Computed values

Formula; Symmetry; Case; Functional; Remark; Result; experimental value
BiTa₂S₇; I4/mcm, #140; -; r2SCAN+rVV10; -; "density 7.20 g/cm³; energy above competing phases 353 meV/atom; cohesive energy 4.60 eV/atom; states at Fermi level 0.37 per eV per atom"; -
Rb₂HgP; R3̄m, #166; (0001) face; r2SCAN+rVV10; -; surface energy 0.28 J/m2; -
ZrRuO₄; P1̄, #2; -; r²SCAN; -; "largest atomic moment 1.06 μB; magnetisation 0.01 T; size of the spin polarisation at Fermi level 14 %"; -
Sc₂W₅N₁₀; Pm, #6; -; the learned potential PET-OMATPES, at its own relaxed structure and not DFT's; -; "volume in a learned potential, at its own relaxed structure 15.62 Å³ per atom; formation energy in a learned potential, at its own relaxed structures -0.449 eV per atom; energy above rivals in a learned potential, at its own relaxed structures 425 meV per atom"; -
iridium diphosphide (IrP₂); P2₁/c, #14; -; r2SCAN+rVV10; -; volume 15.2 Å³/atom; -
hexagonal lithium phosphide; -; -; r²SCAN; -; bulk modulus 41 GPa; bulk modulus 30 GPa (hexagonal Na3As-type, powder, 300 K, XRD pressure-volume data)
Ni2In-type MnNiGe; -; (101̄3) face; r²SCAN; perhaps lowered by a distortion; surface energy 1.27 J/m2; -
Sr3SnO4; Pca21; -; r²SCAN; -; "density 5.23 g/cm³; cohesive energy 5.06 eV/atom"; -
Ti₃SiO₆; Pca2₁, #29; -; r2SCAN+U; -; "largest atomic moment 0.87 μB; magnetisation 0.00 T"; -
Ni₂FeF₇; C222₁, #20; -; r2SCAN+U; -; formation energy -2.42 eV/atom; -
B2S3; I213; -; r²SCAN; -; "shear modulus 4 GPa; Young's modulus 11 GPa"; -
BaV4O10·4H2O; P-1; -; r2SCAN+U; -; formation energy -1.94 eV/atom; -
ilmenite-type zinc metasilicate; R3̄, #148; -; HSE; -; magnetic moment 0.00 μB/atom; -
ZrTiO₃; P1̄, #2; -; r2SCAN+U; -; formation energy -3.25 eV/atom; -
Sn3SbAs; R-3m; no spin; r2SCAN+rVV10; -; formation energy -0.02 eV/atom; -
FeSe; P4/nmm; (001) surface; r²SCAN; -; surface energy 0.04 J/m2; -